TiZr2HfS8 in Pmm2 by PBEsol => lattice constant a 4.608 Å, unit-cell parameter b 6.178 Å, unit-cell edge length c 7.931 Å, crystallographic density Dx 4.893 g cm⁻³, mean nearest-neighbour distance 2.565 Å
TiZr2HfO8 in C222 by PBEsol => lattice constant a 5.560 Å, unit-cell parameter b 10.39 Å, unit-cell edge length c 5.566 Å, crystallographic density Dx 5.545 g cm⁻³, mean nearest-neighbour distance 2.005 Å, shortest Ti–neighbor distance in the first coordination shell 1.956 Å
Nb4Ta2AsP5 in Cm, -2% [010] uniaxial strain by r2SCAN => lattice constant a 12.03 Å, unit-cell parameter b 3.276 Å, unit-cell edge length c 10.17 Å, crystallographic density Dx 8.321 g cm⁻³, mean nearest-neighbour distance 2.531 Å, shortest Ta–neighbor distance in the first coordination shell 2.518 Å
IrCoSr3O6 in R-3c, (0001) plane strained biaxially by +1.5% by PBEsol => lattice constant a 9.694 Å, unit-cell edge length c 10.91 Å, crystallographic density Dx 6.845 g cm⁻³, mean nearest-neighbour distance 2.156 Å, shortest O–neighbor distance in the first coordination shell 2.026 Å, largest O–ligand distance in the first coordination shell 2.141 Å; vs observed: unstrained IrCoSr3O6 (R-3c): a = 9.621, c = 11.154 Å (X-ray powder diffraction)
TiGeSi in F222, (001) plane strained biaxially by +0.5% by PBEsol => lattice constant a 4.901 Å, unit-cell parameter b 8.405 Å, unit-cell edge length c 8.601 Å, crystallographic density Dx 5.571 g cm⁻³, mean nearest-neighbour distance 2.572 Å, shortest Si–neighbor distance in the first coordination shell 2.571 Å
Mg2ZnO3 in P-3m1, +3% uniaxial strain along [0001] by PBE => lattice constant a 3.012 Å, unit-cell edge length c 7.617 Å, crystallographic density Dx 4.495 g cm⁻³, mean nearest-neighbour distance 2.141 Å, shortest Mg–neighbor distance in the first coordination shell 2.129 Å, largest Mg–ligand distance in the first coordination shell 2.146 Å
W4V3N7 in P3m1, +0.8% [0001] uniaxial strain by r2SCAN => lattice constant a 2.809 Å, unit-cell edge length c 19.56 Å, crystallographic density Dx 12.25 g cm⁻³, mean nearest-neighbour distance 2.125 Å, shortest V–neighbor distance in the first coordination shell 2.077 Å, largest V–ligand distance in the first coordination shell 2.123 Å
Ba5P4 in Pnma by PBEsol => lattice constant a 8.286 Å, unit-cell parameter b 16.42 Å, unit-cell edge length c 8.375 Å, crystallographic density Dx 4.724 g cm⁻³, mean nearest-neighbour distance 2.982 Å, shortest Ba–neighbor distance in the first coordination shell 3.162 Å; vs observed: a = 8.33, b = 16.503, c = 8.405 Å (diffraction, on the paper's own axes)
GeSi2O6 in C222, (001) plane strained biaxially by -1% by PBEsol => lattice constant a 5.092 Å, unit-cell parameter b 8.958 Å, unit-cell edge length c 5.739 Å, crystallographic density Dx 2.852 g cm⁻³, mean nearest-neighbour distance 1.628 Å, shortest Si–neighbor distance in the first coordination shell 1.612 Å
SnSi7 in P-43m by PBE => lattice constant a 5.612 Å, crystallographic density Dx 2.963 g cm⁻³, mean nearest-neighbour distance 2.413 Å, shortest Sn–neighbor distance in the first coordination shell 2.546 Å, largest Sn–ligand distance in the first coordination shell 2.546 Å
W2NbCrN4 in P3m1, -2% biaxial strain in the (0001) plane by r2SCAN => lattice constant a 2.784 Å, unit-cell edge length c 22.69 Å, crystallographic density Dx 12.41 g cm⁻³, mean nearest-neighbour distance 2.111 Å, shortest Cr–neighbor distance in the first coordination shell 2.029 Å, largest Cr–ligand distance in the first coordination shell 2.084 Å
MoTaC2 in P-6m2, 3 GPa by PBEsol => lattice constant a 2.982 Å, unit-cell edge length c 5.388 Å, crystallographic density Dx 12.05 g cm⁻³, mean nearest-neighbour distance 2.171 Å, mean Mo-site bond distance (CN = 6) 2.155 Å
Ti4ZrN5 in Immm, (001) plane strained biaxially by +1% by r2SCAN => lattice constant a 3.081 Å, unit-cell parameter b 4.379 Å, unit-cell edge length c 15.17 Å, crystallographic density Dx 5.724 g cm⁻³, mean nearest-neighbour distance 2.135 Å, shortest N–neighbor distance in the first coordination shell 2.119 Å
La3BaSb3S in P-6m2, 6 GPa by PBE => lattice constant a 5.301 Å, unit-cell edge length c 11.68 Å, crystallographic density Dx 5.558 g cm⁻³, mean nearest-neighbour distance 2.941 Å, shortest S–neighbor distance in the first coordination shell 2.737 Å, largest S–ligand distance in the first coordination shell 3.061 Å
VMo2WSe8 in P-6m2, (0001) plane strained biaxially by +1% by PBE+D3(BJ) => lattice constant a 3.315 Å, unit-cell edge length c 25.11 Å, crystallographic density Dx 7.355 g cm⁻³, mean nearest-neighbour distance 2.523 Å, shortest Mo–neighbor distance in the first coordination shell 2.533 Å, largest Mo–ligand distance in the first coordination shell 2.533 Å
Zr3HfC2N2 in Cm, (001) plane strained biaxially by -1.5% by LDA => lattice constant a 10.56 Å, unit-cell parameter b 3.184 Å, unit-cell edge length c 5.642 Å, crystallographic density Dx 8.966 g cm⁻³, mean nearest-neighbour distance 2.248 Å, shortest C–neighbor distance in the first coordination shell 2.234 Å
Al4GaInP6 in C222 by PBEsol => lattice constant a 5.538 Å, unit-cell parameter b 16.54 Å, unit-cell edge length c 5.538 Å, crystallographic density Dx 3.132 g cm⁻³, mean nearest-neighbour distance 2.378 Å, shortest In–neighbor distance in the first coordination shell 2.514 Å
InAl5N6 in P31m by PBEsol => lattice constant a 5.505 Å, unit-cell edge length c 5.110 Å, crystallographic density Dx 4.133 g cm⁻³, mean nearest-neighbour distance 1.908 Å
Y2GeSiO7 in Cm, +0.75% [001] uniaxial strain by PBE => lattice constant a 6.969 Å, unit-cell parameter b 9.123 Å, unit-cell edge length c 4.930 Å, crystallographic density Dx 4.234 g cm⁻³, mean nearest-neighbour distance 1.796 Å, shortest Si–neighbor distance in the first coordination shell 1.646 Å
AlGa3Zn2O8 in R-3m by PBEsol => lattice constant a 5.877 Å, unit-cell edge length c 14.28 Å, crystallographic density Dx 5.770 g cm⁻³, mean nearest-neighbour distance 1.952 Å, shortest Zn–neighbor distance in the first coordination shell 1.963 Å, largest Zn–ligand distance in the first coordination shell 1.971 Å
Ba2SrTi3O9 in Cmmm, -1.2% uniaxial strain along [010] by PBE => lattice constant a 5.661 Å, unit-cell parameter b 16.73 Å, unit-cell edge length c 4.006 Å, crystallographic density Dx 5.691 g cm⁻³, mean nearest-neighbour distance 2.143 Å, shortest Ba–neighbor distance in the first coordination shell 2.792 Å
LaO2 in Fm-3m, at 4 GPa by PBEsol => lattice constant a 5.621 Å, crystallographic density Dx 6.390 g cm⁻³, mean nearest-neighbour distance 2.434 Å, mean La-site bond distance (CN = 8) 2.434 Å
TlCu2Se2O10 in C2/m by PBEsol => lattice constant a 9.457 Å, unit-cell parameter b 6.070 Å, unit-cell edge length c 8.802 Å, crystallographic density Dx 4.833 g cm⁻³, mean nearest-neighbour distance 1.775 Å, conventional unit-cell parameter β 118.0 degrees
WC-type molybdenum phosphide, 4.5 GPa by PBEsol => lattice constant a 3.185 Å, unit-cell edge length c 3.164 Å, crystallographic density Dx 7.582 g cm⁻³, mean nearest-neighbour distance 2.426 Å, shortest P–neighbor distance in the first coordination shell 2.426 Å, largest P–ligand distance in the first coordination shell 2.426 Å; vs observed: MoP (P-6m2) at ambient pressure: density 7.5 g/cm³; MoP (hP2, P-6m2) at ambient pressure: a = 3.23 Å
AlIn2AsSb2 in Imm2, 3 GPa by r2SCAN => lattice constant a 4.340 Å, unit-cell parameter b 13.12 Å, unit-cell edge length c 6.144 Å, crystallographic density Dx 5.459 g cm⁻³, mean nearest-neighbour distance 2.577 Å, shortest Al–neighbor distance in the first coordination shell 2.494 Å
In2MgSiO6 in P-6m2 by PBE => lattice constant a 3.413 Å, unit-cell edge length c 11.71 Å, crystallographic density Dx 5.315 g cm⁻³, mean nearest-neighbour distance 1.925 Å
Zn4Cd3MgO8 in Cm by PBEsol => lattice constant a 11.85 Å, unit-cell parameter b 6.705 Å, unit-cell edge length c 5.329 Å, crystallographic density Dx 5.893 g cm⁻³, mean nearest-neighbour distance 2.002 Å, conventional unit-cell parameter β 90.46 degrees
zinc-blende InAs in F-43m by PBEsol => lattice constant a 6.092 Å, crystallographic density Dx 5.575 g cm⁻³, mean nearest-neighbour distance 2.638 Å, shortest In–neighbor distance in the first coordination shell 2.638 Å, largest In–ligand distance in the first coordination shell 2.638 Å; vs observed: a = 6.06 Å (unstrained), density 5.672 g/cm³ (single crystal, 293 K)
WMoSe4 in Pmma, +2% biaxial strain in the (100) plane by PBE+D3(BJ) => lattice constant a 12.64 Å, unit-cell parameter b 3.343 Å, unit-cell edge length c 5.791 Å, crystallographic density Dx 8.084 g cm⁻³, mean nearest-neighbour distance 2.541 Å, shortest W–neighbor distance in the first coordination shell 2.539 Å
Ti2NBr in P-6m2 by PBEsol => lattice constant a 3.065 Å, unit-cell edge length c 6.463 Å, crystallographic density Dx 5.987 g cm⁻³, mean nearest-neighbour distance 2.293 Å, shortest Br–neighbor distance in the first coordination shell 2.644 Å, largest Br–ligand distance in the first coordination shell 2.644 Å
Zn3P2O8 in C2/c, +0.8% [010] uniaxial strain by PBE => lattice constant a 8.323 Å, unit-cell parameter b 5.708 Å, unit-cell edge length c 15.56 Å, crystallographic density Dx 3.581 g cm⁻³, mean nearest-neighbour distance 1.637 Å, shortest Zn–neighbor distance in the first coordination shell 1.920 Å; vs observed: Zn3P2O8 (C2/c): a = 8.14, b = 5.63, c = 15.04 Å (on the paper's own axes); unstrained Zn3P2O8 (monoclinic, C2/c): density 3.83 g/cm³
anatase-type zirconium dioxide in I41/amd, -0.5% [001] uniaxial strain by PBEsol => lattice constant a 4.007 Å, unit-cell edge length c 10.61 Å, crystallographic density Dx 4.804 g cm⁻³, mean nearest-neighbour distance 2.068 Å, shortest O–neighbor distance in the first coordination shell 2.068 Å, largest O–ligand distance in the first coordination shell 2.142 Å; vs observed: unstrained ZrO2 (phase not stated): density 5.68 g/cm³ (powder, 298 K)